First-principles data

Experimentally, SnSe (orthorhombic (GeS-type, Pnma)) has an electron affinity of 4.03 eV ((100) face, photoemission plus optical absorption). DFT-HSE06 predicts that the (110) surface plane of SnSe (tin(II) selenide) (space group I4/mmm, tetragonal) (12.1 Å thick) has an electron affinity of 3.9 eV.

DFT-r2SCAN predicts that the (110) surface of BiGaSe3 (space group P21/m) (13.9 Å film) has an electron affinity of 4.6 eV.

HSE06+D3 gives a sheet of AsSeCl (space group C2/m) (1 layer) an electron affinity of 4.7 eV.

rVV10 predicts that a freestanding sheet of Ba1 F1 Sb1 Se2 (space group P21/c, monoclinic) (1-layer) has an electron affinity of 4.6 eV.

HSE06@PBE predicts that a freestanding sheet of S4 Se2 Sn3 (space group P-1, triclinic) (1-layer) has an electron affinity of 4.9 eV.

r²SCAN+rVV10 predicts that O6 Si2 Zr1 (001) (space group C2/c, monoclinic) (10.2 Å thick) has an electron affinity of 2.6 eV.

DFT-r2SCAN gives the (010) surface of Tl4SSe (space group C2/m) (8.7 Å film) an electron affinity of 3.3 eV.

WC gives the (100) surface of InGa2P3 (space group C2) (17.7 Å film) an electron affinity of 4.0 eV.

DFT-HSE06 gives elpasolite Rb2NaCrF6 (110) (11.9 Å thick) an electron affinity of 1.7 eV.

DFT-r2SCAN predicts that Ac1 O1 P1 Zn1 (100) (space group P4/nmm, tetragonal) (18.3 Å thick) has an electron affinity of 2.6 eV.

DFT (LDA) predicts that xenotime-type scandium orthoarsenate (110) (9.5 Å thick) has an electron affinity of 4.7 eV.

DFT (LDA) gives Al1 As2 B2 P1 (100) (space group Imm2, orthorhombic) (7.0 Å thick) an electron affinity of 4.9 eV.

r²SCAN+rVV10 predicts that a freestanding sheet of Au2 F8 Mg1 (space group C2/m, monoclinic) (number of layers: 2) has an electron affinity of 6.1 eV.

DFT-HSE06 predicts that Cl6 Fr2 In1 Sc1 (110) (space group Fm-3m, cubic) (7.7 Å thick) has an electron affinity of 2.2 eV.

DFT-HSE06 gives Al1 As2 B1 (11-20) (space group R3m, rhombohedral) (3.7 Å thick) an electron affinity of 4.2 eV.

DFT-PBEsol gives Ba1 K1 Sb1 (110) (space group F-43m, cubic) (11.5 Å thick) an electron affinity of 2.2 eV.

DFT-HSE06 predicts that the (010) surface of BaMgS2 (space group Pmmn) (12.5 Å film) has an electron affinity of 2.2 eV.

HISS gives a freestanding sheet of Pt4 S3 Se5 (space group Cm, monoclinic) (number of layers: 2) (remark: doubtful) an electron affinity of 4.0 eV.

HSEsol gives the (10-10) surface of BaZrO3 (space group R-3c) (5.1 Å film) an electron affinity of 1.2 eV.

HISS predicts that the (100) surface of TlSe-type InGaSe2 (space group I4/mcm) (4.1 Å film) has an electron affinity of 5.4 eV.

HISS gives Ba2 Cr1 F1 O3 (100) (space group P4/nmm, tetragonal) (5.9 Å thick) an electron affinity of 1.2 eV.

DFT-r2SCAN predicts that Cu3 F2 O2 (010) (space group P21/c, monoclinic) (12.0 Å thick) has an electron affinity of 5.2 eV.

vdW-DF2 predicts that a sheet of MgS2C2O6F6 (space group R-3) (2 layers) has an electron affinity of 1.1 eV.

DFT-r2SCAN gives Cl substituting for Br in a sheet of Br2 Se1 Sr2 (site fraction 1/14) (remark: doubtful) an electron affinity of 3.0 eV.